HSE06 gives rhombohedral Ba₂PBr in R3̄m a calculated minimum direct energy gap of 1.95 eV and a calculated fundamental gap including spin–orbit effects of 1.92 eV.
r2SCAN predicts that the (110) tetragonal Ni₄FeS₄ surface in I4̄2m has an E_surf of 0.7 J m-2.
r2SCAN gives Ho2IrGa3 in Cm a compression modulus of 102 GPa.
r2SCAN predicts that tetragonal KInTe₂ in I4/mcm has a formation enthalpy of -0.9 eV atom⁻¹.
PBEsol predicts that orthorhombic Ca₃Ti₂O₇ in Cmc2₁ has a theoretical density of 3.86 g/cm³ and a formation energy with respect to competing phases of 8 meV/atom. In experiments on it, the density is 3.75 g/cm³ (annealed at 1200 C).
r2SCAN gives monoclinic Mn₄FeGa in C2/m a compression modulus of 99 GPa.
RPBE gives the (111) orthorhombic Pd₃Au₅ surface in Cmmm a work function φ of 5.0 eV.
HSE06 gives monoclinic AgGaTeSe in Cc a calculated minimum direct energy gap of 1.25 eV.
r2SCAN predicts that monoclinic Mg₂GaSbN₄ in Pc has a theoretical density of 4.77 g/cm³ and an atomisation energy per atom of 4.06 eV atom⁻¹.
an estimate of Ce³⁺'s light (PBEsol ΔSCF and a learned potential's force constants, scaled to measurement) predicts that trigonal Ca₃Al₃SbSi₂O₁₄ in P321 has an estimated photon energy of 5d → 4f emission from trivalent cerium of 3.07 eV.
r²SCAN+rVV10 gives the (101̄4) rhombohedral SrGa₂Sb₂O₇ surface in R32 an E_surf of 0.9 J m-2.
r²SCAN+rVV10 predicts that rhombohedral SrHfAs₂ in R3̄m has an elastic shear modulus of 52 GPa and a modulus of elasticity in tension of 127 GPa.
r2SCAN gives orthorhombic Sc₂SiAs in Cmcm a theoretical density of 4.12 g/cm³, a formation energy with respect to competing phases of 31 meV/atom, an atomisation energy per atom of 5.10 eV atom⁻¹ and an electronic DOS g(EF) of 0.30 per eV per atom.
PBEsol gives FeB-type hafnium monosilicide an elastic shear modulus of 102 GPa and a modulus of elasticity in tension of 252 GPa.
r²SCAN+rVV10 gives tetragonal ZrGeSb in P4/nmm a specific surface energy of the easiest face in its most favourable termination of 1.01 J m-2.
r2SCAN predicts that the (041) surface of ScMg2Pt in Cmcm has an E_surf of 1.1 J m-2.
HSE06 predicts that triclinic SmCuW₂O₈ in P1̄ (remark: 4f levels left out) has a calculated band gap of 2.6 eV.
r2SCAN gives orthorhombic Sn(PO₄)F in Pnma a theoretical density of 4.31 g/cm³, a formation energy with respect to competing phases of -5 meV/atom and an atomisation energy per atom of 4.99 eV atom⁻¹.
r²SCAN+rVV10 gives monoclinic SrRhSb in P2₁/c a mean atomic volume of 26 Å³ per atom.
r²SCAN+rVV10 predicts that orthorhombic Ba₂Zn₅Ge₃ in Ibam has a mean atomic volume of 21 Å³ per atom.
r2SCAN predicts that ZnGa2SnP4 in I-42m has a formation enthalpy of -0.4 eV atom⁻¹.
r2SCAN gives the (201) monoclinic Sc₂SnO₅ surface in C2/c an E_surf of 1.0 J m-2.
r2SCAN gives hexagonal Ca₉Ge₅ in P6₃/m a magnetic moment of 0.0 μB/atom.
r2SCAN predicts that the (100) tetragonal Zr₅CrSb₂ surface in I4/mcm (remark: on (100), with the saddle 0.60 eV below the gas) has an energy barrier for dissociating gaseous NH₃ on the surface (r²SCAN) of 0.00 eV.
HSE06 predicts that tetragonal Ba₂CaTi₃O₉ in P4/mmm has a calculated minimum direct energy gap of 3.50 eV and a calculated fundamental gap including spin–orbit effects of 3.25 eV.
PBEsol predicts that the (0001) rhombohedral In₃Te₂Se₂ surface in R3̄m has a work function φ of 5.0 eV.
HSE06+D3 predicts that monoclinic BaHoAgS₃ in C2/m has a mean atomic volume of 23 Å³ per atom.
HSE06 gives orthorhombic AgMgInSe₃ in C222₁ a formation enthalpy of -0.8 eV atom⁻¹.
r²SCAN+DMFT at 600 K with a fixed double counting, paramagnetic predicts that CsCl-type MnNi (double counting: fixed, kelvin: 600) has a DMFT bandgap Eg in the PM phase of 0.0 eV, a largest long-lived local moment along one axis in paramagnetic DMFT of 3.56 μB and a largest equal-time local moment along one axis in DMFT of 3.71 μB. In the lab, MnNi (L1_0, P4/mmm) shows a band gap of 0 eV (a metal, no gap).
r2SCAN predicts that monoclinic Pd₄B in C2/c has a mean atomic volume of 14 Å³ per atom.
r2SCAN gives MnNi4Zn3 in P4/mmm an elastic shear modulus of 47 GPa and a modulus of elasticity in tension of 127 GPa.
r2SCAN gives the (110) cubic Ni₇BeSi₁₆ surface in Fm3̄m (spin-unpolarized) an E_surf of 1.2 J m-2.